In experiments on V2O5 (Pmmn), the smallest direct gap is 2.3 eV (powder, diffuse reflectance). HSE predicts that V2O5 (P1) has a computed E<sub>g</sub>^dir of 3.03 eV. r²SCAN+rVV10 predicts that LaLuN<sub>2</sub> (R-3m, No. 166) has a net magnetization of 0.00 μB/atom. r²SCAN, averaged at 300 K predicts that PbPo(BO<sub>3</sub>)<sub>2</sub> (R-3, No. 148) has an average effective mass of holes of 0.87 m_0. r²SCAN predicts that CuGaSnSe<sub>4</sub> (I-4, No. 82) has a largest principal effective mass of holes of 0.93 m_0, a separation ΔE between the top valence band and the next lower band at the hole band edge of 0.04 eV, a minimum CB to CB+1 separation ΔE<sub>min</sub> around the CBM of 1.41 eV, a minimum VB1–VB2 splitting over states near the VBM of 0.00 eV, a magnitude of the exchange splitting of the conduction band edge of 0.00 eV and an abs(E<sub>v</sub>↑ − E<sub>v</sub>↓) of 0.00 eV. r²SCAN gives wurtzite aluminium phosphide a net magnetization of 0.00 μB/atom. r²SCAN gives Li<sub>5</sub>P (R3m, No. 160) an average volume per atom of 17.5 Å³/atom. r²SCAN+rVV10 predicts that Pb<sub>2</sub>(CO<sub>3</sub>)(SeO<sub>3</sub>) (R3m, No. 160) has a computed energy band gap of 3.63 eV. r²SCAN+rVV10 predicts that AgSb6PTe2 (R-3m) has a density of 6.92 g/cm³, an energy relative to the most stable decomposition products of 98 meV atom⁻¹, an E<sub>coh</sub> of 2.78 eV per atom and a density of states at the Fermi energy of 0.37 per eV per atom. r²SCAN gives antiperovskite Ti<sub>3</sub>AlC a solar-weighted absorptance of a planar surface of 50 %, a plasmonic FOM (−Re ε/Im ε) at 532 nm of 0.00, a reflectance R at λ = 532 nm of 57 % and a daylight transmittance at a film thickness of 10 nm of 15 %. r²SCAN gives CaSn4 (Cmmm) an average volume per atom of 27.0 Å³/atom. r²SCAN gives PuCr<sub>2</sub>B<sub>6</sub> (Immm, No. 71) a largest site-resolved magnetic moment of 4.31 μB, a magnetization of 0.00 T, an abs(P(E<sub>F</sub>)) of 0.0 % and an energy advantage of parallel spin alignment over the best alternative arrangement of -16 meV per magnetic atom. GGA-PBEsol gives SrIn<sub>4</sub> (I4/mmm, No. 139) (wavelength: 300, thickness: 10) a b* component in CIE L*a*b* color space of -4, a C*<sub>ab</sub> of 5, a solar-weighted absorptance of a planar surface of 33 %, a daylight transmittance at a film thickness of 10 nm of 12 %, a hyperbolic window width ΔE of 0.20 eV and a polarization-dependent reflectance difference (300 nm) of 1 points. r²SCAN predicts that MoMnRuRh (P4mm, No. 99) has a net magnetization of 0.00 μB/atom. r²SCAN predicts that Ra<sub>2</sub>BeF<sub>6</sub> (P-3m1, No. 164) has an average volume per atom of 14.2 Å³/atom. r²SCAN+rVV10 predicts that Zr2Se3S3 (Pm) has a lowest optical phonon frequency of 71 cm⁻¹ and a highest phonon frequency at Γ with the non-analytical term correction of 530 cm⁻¹. r²SCAN+rVV10 predicts that InGa2AlSb4 (Pmn21) has a formation energy from the elements of -0.19 eV per atom.